How well do first-principles methods describe C6H8N2O3 (C2/c)?

Volume. Calculations give 8.636 Å³/atom with r2SCAN+rVV10, 8.871 Å³/atom with rVV10, 9.107 Å³/atom with HSE06+D3(BJ), 8.763 Å³/atom with r2SCAN+D3(BJ) and 8.549 Å³/atom with PET-OMAD-S+D3(BJ) (machine-learned potential). In the lab it is 9.15 Å³/atom (120 K, diffraction).